According to MACE-MPA-0 (machine-learned potential), monoclinic NiCoMo6B6 [C2/m] has a formation energy from the elements of -0.51 eV atom⁻¹.
At the DFT (r2SCAN) level, Cd2Zn8Te3S3Se4 [Pm] (remark: doubtful: it includes the strain energy of another functional's geometry) shows a formation energy from the elements of -0.72 eV atom⁻¹.
At the SevenNet-l3i5 (machine-learned potential) level, cubic SnZrPb2O6 [Fm-3m] shows a formation energy from the elements of -1.89 eV atom⁻¹.
At the rev-vdW-DF2 level, a sheet of Fe2PCl [P4mm] (1 layer) (remark: doubtful) shows a formation energy from the elements of -0.04 eV atom⁻¹.
At the WC level, orthorhombic Al2PAs [Pmc21] (remark: doubtful: it includes the strain energy of another functional's geometry) shows a formation energy from the elements of -0.52 eV atom⁻¹.
At the PET-MAD-S 1.6+D3(BJ) (machine-learned potential) level, monoclinic Sn3S4Se2 [C2/m] shows a formation energy from the elements of -0.54 eV atom⁻¹.
At the DFT-PBE level, cubic TiAgTlCsF6 [F-43m] shows a formation energy from the elements of -2.47 eV atom⁻¹.
At the PET-OMat-S (machine-learned potential) level, monoclinic Nb5TeSeS2 [Cm] shows a formation energy from the elements of -0.70 eV atom⁻¹.
According to DFT (LDA), rhombohedral Ga2YLaO6 [R32] has a formation energy from the elements of -2.98 eV atom⁻¹.
At the r2SCAN+D3(BJ) level, PbGa2GeTe2 [C2/m] shows a formation energy from the elements of -0.16 eV atom⁻¹.
At the r2SCAN+rVV10 level, a sheet of GeSb2SeTe3 [R3m] (1 layer) (remark: doubtful: it includes the strain energy of another functional's geometry) shows a formation energy from the elements of -0.06 eV atom⁻¹.
According to DFT-PBEsol, orthorhombic Zr2S3O [Pmc21] has a formation energy from the elements of -1.99 eV atom⁻¹.
According to PET-MAD-S 1.6 (machine-learned potential), a 2D form of monoclinic Mo2S3Se [Cm] (1 ML) (remark: doubtful: it includes the strain energy of another functional's geometry) has a formation energy from the elements of -0.92 eV atom⁻¹.
According to PET-MAD-S 1.6 (machine-learned potential), beta-silicon nitride [P63/m] has a formation energy from the elements of -1.30 eV atom⁻¹. Measurements on it find a formation enthalpy of -828 kJ/mol (powder, 298.15 K, fluorine combustion calorimetry).
At the DFT-PBE level, HfTiO4 [Pc] shows a formation energy from the elements of -3.29 eV atom⁻¹. In the lab, HfTiO4 (orthorhombic alpha-PbO2 type, disordered, Pbcn) shows a formation enthalpy of -2034 kJ/mol (powder, 298 K, oxide-melt solution calorimetry with tabulated oxide enthalpies).
According to DFT-PBEsol, trigonal AlCuAg2 [P3m1] has a formation energy from the elements of -0.04 eV atom⁻¹.
According to PBE+D3(BJ), a 2D form of monoclinic TaLuS2Se2 [Pm] (1 ML) has a formation energy from the elements of -1.16 eV atom⁻¹.
According to PET-OMAD-S (machine-learned potential), hexagonal AuK5P2 [P63/mmc] has a formation energy from the elements of -0.38 eV atom⁻¹.
According to DFT-PBEsol, orthorhombic AlGaN2 [Pmc21] (remark: doubtful: it includes the strain energy of another functional's geometry) has a formation energy from the elements of -0.99 eV atom⁻¹.
At the optB88-vdW level, monoclinic ZnMgO2 [Cm] shows a formation energy from the elements of -2.45 eV atom⁻¹.
At the DFT (r2SCAN) level, trigonal Al2SrSi2 [P-3m1] (remark: doubtful: it includes the strain energy of another functional's geometry) shows a formation energy from the elements of -0.36 eV atom⁻¹.
At the MACE-MPA-0+D3(BJ) (machine-learned potential) level, tetragonal Ti2ZrHfPb4O12 [I4mm] shows a formation energy from the elements of -2.60 eV atom⁻¹.
At the SevenNet-l3i5 (machine-learned potential) level, Bi2Te3-type indium(III) telluride (remark: doubtful: it includes the strain energy of another functional's geometry) shows a formation energy from the elements of -0.24 eV atom⁻¹. In the lab, In2Te3 (β, F-43m) shows a formation enthalpy of -199 kJ/mol.
At the DFT (r2SCAN) level, orthorhombic Al8AgCuNi6 [Cmmm] (remark: doubtful: it includes the strain energy of another functional's geometry) shows a formation energy from the elements of -0.54 eV atom⁻¹.
At the AM05 level, monoclinic InAl2B3As6 [Cm] (remark: doubtful: it includes the strain energy of another functional's geometry) shows a formation energy from the elements of 0.11 eV atom⁻¹.
According to MACE-MPA-0 (machine-learned potential), monoclinic SnCdCu2O4 [C2/m] has a formation energy from the elements of -1.18 eV atom⁻¹.
At the DFT-PBE level, monoclinic SnSi4 [C2] (remark: doubtful: it includes the strain energy of another functional's geometry) shows a formation energy from the elements of 0.10 eV atom⁻¹.
According to DFT (LDA), hexagonal silicon carbide [P63/mmc] has a formation energy from the elements of 0.52 eV atom⁻¹. In the lab, SiC (phase not stated) shows a formation enthalpy of -65.3 kJ/mol (298 K).
At the DFT-PBE level, Cs2ZrI6 [Fm-3m] (remark: doubtful: it includes the strain energy of another functional's geometry) shows a formation energy from the elements of -1.47 eV atom⁻¹.
At the DFT-PBEsol level, tetragonal SnCoCe [P4/nmm] shows a formation energy from the elements of -0.40 eV atom⁻¹.
At the SCAN level, zinc blende gallium arsenide [F-43m] (remark: doubtful: it includes the strain energy of another functional's geometry) shows a formation energy from the elements of -0.38 eV atom⁻¹. Experimentally, it has a formation enthalpy of -17.7 kcal/mol (298 K).
At the DFT-PBE level, monoclinic Cu5Ni [C2/m] (remark: doubtful: it includes the strain energy of another functional's geometry) shows a formation energy from the elements of 0.03 eV atom⁻¹.